Computed values

Within DFT (r2SCAN), half-Heusler IrHfSb [F-43m] is found to have a cell volume per atom of 20.8 Å^3/atom.

Within DFT (PBEsol), orthorhombic CuCo2Ti2 [Immm] is found to have a cell volume per atom of 12.9 Å^3/atom.

Within PET-MAD-S 1.6 (machine-learned potential), trigonal ZrCuSe2 [P-3m1] is found to have a cell volume per atom of 19.2 Å^3/atom.

trigonal ordered In0.25Ga0.75As0.25Sb0.75 [P3m1] was studied in r2SCAN+SOC, where its cell volume per atom equals 28.9 Å^3/atom.

WC-type ZrSe [P-6m2] was studied in GFN1-xTB (tight binding), where its cell volume per atom equals 22.1 Å^3/atom.

Within DFT-LDA, ZrTaSi [I4/mmm] is found to have a cell volume per atom of 17.3 Å^3/atom.

MgBePb2As4 [I-4] was studied in rVV10, where its cell volume per atom equals 27.4 Å^3/atom.

Within SevenNet-0 (machine-learned potential), trigonal Hf6N2O [P-31m] is found to have a cell volume per atom of 15.3 Å^3/atom.

Within r2SCAN+D3(BJ)-ATM, trigonal Sn2ZrSe6 [P-3m1] is found to have a cell volume per atom of 26.3 Å^3/atom.

tetragonal AuAgCo4Hf2 [I4/mmm] was studied in PET-OMat-S (machine-learned potential), where its cell volume per atom equals 14.4 Å^3/atom.

Within DFT (r2SCAN), monoclinic Bi2Ba2O2Se3 [C2/m] is found to have a cell volume per atom of 27.0 Å^3/atom. Measurements on Bi2Ba2O2Se3 (P21/c) find a volume of 26.45 Å³/atom (295 K, diffraction).

Within hybrid DFT (HSE06), chalcopyrite MgGeSb2 (at 1.5 GPa) is found to have a cell volume per atom of 30.4 Å^3/atom.

Within PET-OMat-S (machine-learned potential), Pb4Ir2Pt2C3N [Fmmm] is found to have a cell volume per atom of 19.6 Å^3/atom.

Ga2AlP3 [C222] was studied in PET-MAD-S 1.6+D3(BJ) (machine-learned potential), where its cell volume per atom equals 20.0 Å^3/atom.

chalcopyrite InAgS2 [I-42d] was studied in OFR2, where its cell volume per atom equals 24.1 Å^3/atom. Experiment gives it a volume of 24.16 Å³/atom (diffraction).

Within r2SCAN+SOC, LaSe2 [Immm] is found to have a cell volume per atom of 29.8 Å^3/atom.

orthorhombic GaIn2Co3Sc6 [Cmmm] was studied in DFT (r2SCAN) (remark: doubtful), where its cell volume per atom equals 18.5 Å^3/atom.

rhombohedral ordered Sn0.1Ge0.3Si0.6 [R3m] was studied in DFT-LDA, where its cell volume per atom equals 21.9 Å^3/atom.

monoclinic TiZr2Mg3N6 [C2/m] was studied in DFT (PBEsol), where its cell volume per atom equals 10.8 Å^3/atom.

trigonal SnAgRbCl6 [P312] was studied in DFT (r2SCAN), where its cell volume per atom equals 32.1 Å^3/atom.

trigonal Zr3SSe5 [P3m1] was studied in r2SCAN+D3(BJ), where its cell volume per atom equals 25.1 Å^3/atom.

tetragonal Al3BN2P2 [P-4m2] (biaxially strained by +0.8% in the (001) plane) was studied in TPSS, where its cell volume per atom equals 13.1 Å^3/atom.

monoclinic ordered Al0.25In0.5Ga0.25Te0.5Se0.25S0.25 [Cm] was studied in DFT-LDA, where its cell volume per atom equals 29.2 Å^3/atom.

BaY2Si6 [R-3m] was studied in DFT (PBEsol), where its cell volume per atom equals 20.3 Å^3/atom.

α-V2O5 [Pmmn] was studied in r2SCAN+D3(BJ), where its cell volume per atom equals 12.4 Å^3/atom. Experiment gives it a volume of 12.65 Å³/atom (diffraction).

Within DFT (PBEsol), RhNiAl2 [Fm-3m] is found to have a cell volume per atom of 12.6 Å^3/atom.

HgZn3STe3 [P3m1] (+2.4% biaxial strain in the (10-10) plane) was studied in revPBE0, where its cell volume per atom equals 29.6 Å^3/atom.

Within DFT (r2SCAN), antifluorite Rb2O [Fm-3m] is found to have a cell volume per atom of 25.7 Å^3/atom. Measurements on it find a volume of 25.52 Å³/atom (diffraction).

Cd2SO [Pmc21] was studied in WC, where its cell volume per atom equals 20.1 Å^3/atom.

Within WC, CuAu-ordered InCuS2 [P-4m2] is found to have a cell volume per atom of 20.7 Å^3/atom. When InCuS2 (I-42d) is measured, the volume is 21.22 Å³/atom (diffraction).

Within DFT (r2SCAN), tetragonal NiMoTiHf [P4mm] is found to have a cell volume per atom of 15.8 Å^3/atom.

Within DFT (PBEsol), orthorhombic WTiGe4 [F222] is found to have a cell volume per atom of 15.2 Å^3/atom.